DFT results

With r2SCAN+D3(BJ), we obtain for the Br_Te defect in Hf2SSe2Te (P3m1) (with 11.1% bromine) a cell length a of 3.762 Å, a length of lattice vector c of 12.58 Å, an average distance from the dopant site to its 3 nearest neighbors of 2.792 Å and a relative change in mean atomic volume of -0.388 %.

With HSE06@PBE, we obtain for the cinnabar-type cadmium telluride (10-10) surface (d_slab = 17.0 Å) a valence band maximum below the vacuum level of 4.95 eV. Experiment gives CdTe (F-43m) an ionisation energy of 5.72 eV.

Calculations on hcp silver with r2SCAN+D3(BJ) yield a mean density of states in a window of roughly ±0.4 eV centred on E_F of 0.266 states/eV per atom.

Calculations on the P_C defect (site 5 of 5) in Hf5Nb3C8 (P4/mmm) (with 12.5% phosphorus) with DFT (PBE) yield a mean density of states in a window of roughly ±0.4 eV centred on E_F of 0.274 states/eV per atom.

With r2SCAN meta-GGA, we obtain for the PdSn4 (001) surface (Ccce) (d_slab = 9.8 Å) (remark: doubtful: it includes the strain energy of another functional's geometry) a surface formation energy of 0.66 J/m².

With DFT (PBE), we obtain for the (110) surface of K2ClBr (P4/mmm) (9.8 Å film) a surface formation energy of 0.10 J/m².

With RPBE, we obtain for PdNi (P-6m2) a magnetization M of 0.56 μB/atom.

Calculations on a 2D slab of NbWS4 (Pm) (2L) with PBE+D3(BJ) yield an average distance from each atom to its closest neighbor of 2.419 Å, a geometric thickness (center to center of the outermost atoms) of 9.082 Å and an average layer-to-layer distance of 5.916 Å.

Calculations on a (010)-oriented surface of auric oxide (Au2O3) (Fdd2) (d_slab = 13.0 Å) with PW91 yield a surface formation energy of 1.23 J/m².

Calculations on Ga substituting for As in Ni2Zn2SbAs (P4mm) (1 in 4) with DFT-LDA (remark: doubtful: it includes the strain energy of another functional's geometry) yield a substitution energy of -0.36 eV.

With PBE+D3(BJ), we obtain for the V_Se (q = 0) defect (site 3 of 3) in W2SSe3 (P3m1) (periodic cell with 24 atoms) a calculated width of the largest electronic gap close to E_F of 0.240 eV and a calculated electronic gap between occupied and empty levels of 0.240 eV.

With DFT (PBEsol), we obtain for a (001)-oriented surface of sodium hexafluorobismuthate (NaBiF6) (Fm-3m) (d_slab = 13.0 Å) a calculated band gap E_g of 2.86 eV.

With MS2, we obtain for spinel nickel cobalt sulfide (remark: doubtful: it includes the strain energy of another functional's geometry) an E_f of -0.57 eV atom⁻¹.

Calculations on TiSi3O8 (Immm) with DFT (PBEsol) yield an effective mass of electrons of 1.46 m0.

With r2SCAN+D4, we obtain for a neutral In vacancy in InAlN2 (I-42d) (32-atom cell, from the pure elements) (remark: doubtful: it includes the strain energy of another functional's geometry) an energy of formation of 6.23 eV.

With DFT-LDA, we obtain for a 2D slab of Mo3S4Se2 a cell length a of 3.161 Å, a lattice constant b of 16.41 Å and a geometric thickness (center to center of the outermost atoms) of 3.269 Å.

Calculations on a 2D slab of Sc3Sb2AsSe3Te6 with DFT (PBE) yield an average distance from each atom to its closest neighbor of 2.837 Å, a geometric thickness (center to center of the outermost atoms) of 6.841 Å, a cell length a of 7.094 Å, an average bond length from Sb to its 6 closest atoms of 2.995 Å and an average bond length from As to its 6 closest atoms of 2.932 Å.

With PBE+D3, we obtain for Bi2Sb2STe5 (Pm) a calculated width of the largest electronic gap close to E_F of 0.444 eV and a calculated electronic gap between occupied and empty levels of 0.444 eV.

With PBE+D3(BJ), we obtain for a sheet of Ga2TeSe (Cm) (3 layers) (remark: doubtful) an average layer-to-layer distance of 5.535 Å.

Calculations on a 2D slab of 2H-tin disulfide (3L) with DFT-LDA yield a hole effective mass (harmonic mean over directions) of 1.815 m0.

Calculations on the Sc2GaN3 (10-10) surface (P-3m1) (d_slab = 5.5 Å) with PW91 yield a conduction band minimum below the vacuum level of 3.18 eV.

Calculations on ZrTi3S2O6 (C2/m) with DFT (PBEsol) (remark: doubtful: the cell and its end members may not have kept one structure) yield an enthalpy of mixing ΔH_mix from the Cmmm end members ZrTi3O8 and ZrTi3S8 of 172.5 meV per atom.

With DFT-LDA, we obtain for a 2D slab of 1T-tantalum diselenide (4L) a mean density of states in a window of roughly ±0.2 eV centred on E_F of 0.510 states/eV per atom.

With DFT (PBEsol), we obtain for the (110) surface of NbP (I41md) (4.7 Å film) a calculated band gap E_g of 0.00 eV. In experiments on bulk NbP (I41md), the band gap is 0 eV (a metal, no gap).